* Pd$_3$NiSi$_4$ (Pm), neutral silicon-on-palladium antisite defect (site 3 of 3), periodic cell with 32 atoms: PBEsol electronic DOS in a window of about ±0.4 eV centered on the Fermi energy 0.310 states/eV per atom
* Fe$_4$Pt$_3$Pd$_2$ (C2/m), (001) surface plane, 7.7 Å thin film: r2SCAN+SOC surface energy per unit area 2.05 J m⁻²
* Sc$_4$GeC$_2$Bi (P-6m2): r2SCAN electronic DOS in a window of about ±0.4 eV centered on the Fermi energy 0.277 states/eV per atom
* Cu6NbO8 (Fm-3m), neutral O vacancy, 30-atom cell: r2SCAN average outward movement of the atoms coordinating the defect site -0.131 Å, maximum host-atom displacement 0.405 Å
* D0a NbPt$_3$: r2SCAN electronic DOS in a window of about ±0.4 eV centered on the Fermi energy 0.555 states/eV per atom
* GaNbO4 (P2/c): PBEsol V/N 10.6 Å^3/atom [measured: GaNbO4 (C2): volume = 12.59 Å³/atom (diffraction)]
* In$_4$Ga$_3$N$_7$ (I-4m2): r2SCAN heat of formation -0.28 eV/atom
* YCo$_4$Ni$_8$ (C2/m): HSE06 electronic DOS in a window of about ±0.4 eV centered on the Fermi energy 0.262 states/eV per atom, spin polarization near the Fermi level -12.25 %, highest spin moment of any atom 2.145 μ_B
* CsRbKCdF$_5$ (Imm2): HSE06 (remark: doubtful: it includes the strain energy of another functional's geometry) ΔE$_{mix}$ vs. Immm CsK$_2$CdF$_5$ and Immm CsRb$_2$CdF$_5$ 2.558 meV per atom
* Ta$_7$NbN$_4$ (P3m1), neutral missing tantalum atom (site 2 of 7), 48 atoms per supercell, pure elements as reference: PBEsol defect formation energy 3.04 eV
* Sc$_2$TaC$_2$ (C2/c): PBEsol bulk modulus K 150 GPa
* LaCo2BP (I4mm), neutral B-on-P antisite, 25-atom cell, from the pure elements: HSE06 (remark: doubtful: it includes the strain energy of another functional's geometry) defect formation energy 1.87 eV
* alpha-trizinc divanadate, gold substituting for zinc (site 2 of 2), 1 out of 6: PBEsol (remark: doubtful) calculated max. energy gap near E$_F$ 0.847 eV [measured: undoped Zn3V2O8 (Cmce): band gap = 2.96 eV (powder, UV-vis absorption edge with integrating sphere)]
* MgCd3STe3 (R3m), (11-20) surface, 6.7 Å film: LDA E$_{vac}$ − E$_{VBM}$ 5.61 eV
* NaLuPd$_6$O$_8$ (Pm-3), neutral missing oxygen atom, periodic cell with 32 atoms: r2SCAN average outward movement of the atoms coordinating the defect site -0.216 Å, maximum host-atom displacement 0.219 Å
* BaSrYTaO6 (I-4): PBEsol V/N 14.4 Å^3/atom
* TaNb$_7$P$_8$ (Amm2), neutral tantalum-on-niobium antisite defect (site 2 of 5), 32 atoms per supercell, pure elements as reference: SevenNet-l3i5+D3(BJ) (machine-learned potential) defect formation energy 0.10 eV
* ScSbSe$_2$Te (Cm), isolated sheet, 2L: HISS+SOC calculated smallest valence-to-conduction band gap at the same k-point 0.651 eV
* RbAuSeS2 (C2/c), (010) surface, 12.4 Å film: sX-LDA E$_{vac}$ − E$_{VBM}$ 5.03 eV
* TiPdZnAl (F-43m), neutral Al vacancy, 32-atom cell: r2SCAN average outward movement of the atoms coordinating the defect site -0.381 Å, maximum host-atom displacement 0.734 Å
* Mg$_5$Zn (R32): PBEsol heat of formation 0.01 eV/atom
* Mg$_8$Sb$_3$AsN$_2$ (Amm2): PBEsol V/N 18.6 Å^3/atom
* KCaClBr$_2$ (Cmcm): PBEsol heat of formation -2.16 eV/atom
* EuZnSbF, (100)-cut slab, ≈8 Å thick, Sb → Bi substitution at the outermost Sb sites: HSE06 highest spin moment of any atom 6.859 μ_B